DFT results

According to r2SCAN meta-GGA, Ni5CoGeTe2 [I4mm] has a volume per atom of 14.9 Å^3/atom.
According to r2SCAN meta-GGA, WTiN3 [C2/m] has a volume per atom of 9.8 Å^3/atom.
Experimentally, NiSrO2 (Cmcm) has a volume of 14.34 Å³/atom (diffraction). According to r²SCAN+U, NiSrO2 [Cmcm] has a volume per atom of 13.8 Å^3/atom.
When WO2 (P21/c) is measured, the volume is 11.09 Å³/atom (diffraction). At the r2SCAN meta-GGA level, WO2 [Pbcn] shows a volume per atom of 10.9 Å^3/atom.
In the lab, AlCo2Pr2 (C2/c) shows a volume of 20.27 Å³/atom (diffraction). At the r2SCAN meta-GGA level, AlCo2Pr2 [C2/c] shows a volume per atom of 20.7 Å^3/atom.
According to r2SCAN meta-GGA, KLaTaMoO6 [F-43m] has a volume per atom of 13.0 Å^3/atom.
According to r²SCAN+rVV10, InIrTe [P3m1] has a volume per atom of 23.1 Å^3/atom.
According to r²SCAN+rVV10, GeIrF8 [C2/c] has a volume per atom of 11.9 Å^3/atom.
According to r²SCAN+rVV10, Ag2TaSbO6 [Pbca] has a volume per atom of 12.7 Å^3/atom.
According to r²SCAN+rVV10, Ca2RuO5 [P21/c] has a volume per atom of 12.4 Å^3/atom.
According to r2SCAN meta-GGA, ZrCaSe3 [Pnma] has a volume per atom of 28.3 Å^3/atom.
According to r2SCAN meta-GGA, Pd2VO6 [P42/mnm] has a volume per atom of 10.3 Å^3/atom.
According to r2SCAN meta-GGA, Cu2Sr3O4 [C2/m] has a volume per atom of 15.6 Å^3/atom.
At the r²SCAN+rVV10 level, NbSnF6 [P21/c] shows a volume per atom of 14.3 Å^3/atom.
At the r²SCAN+U level, CuPbO2 [Imma] shows a volume per atom of 14.2 Å^3/atom.
According to r²SCAN+U, LaAuRuO4 [Pmc21] has a volume per atom of 13.8 Å^3/atom.
According to r2SCAN meta-GGA, Hf4PtSi5 [C2/m] has a volume per atom of 16.2 Å^3/atom.
At the r2SCAN meta-GGA level, Zn4MoNb [P63mc] shows a volume per atom of 14.2 Å^3/atom.
At the r2SCAN meta-GGA level, PtIrRhCo3 [R3] shows a volume per atom of 12.9 Å^3/atom.
At the r²SCAN+rVV10 level, Sn3Se7 [P-3m1] shows a volume per atom of 26.1 Å^3/atom.
Experimentally, Bi2O5Se (Aem2) has a volume of 15.91 Å³/atom (293 K, diffraction). According to r²SCAN+rVV10, Bi2O5Se [P1] (without spin polarization) has a volume per atom of 14.8 Å^3/atom.
According to r2SCAN meta-GGA, Au2Zn2O3 [C2/c] has a volume per atom of 14.0 Å^3/atom.
At the r2SCAN meta-GGA level, HfBa3Se5 [C2/m] shows a volume per atom of 32.4 Å^3/atom.
According to r2SCAN meta-GGA, YSiB [P-6m2] has a volume per atom of 15.1 Å^3/atom.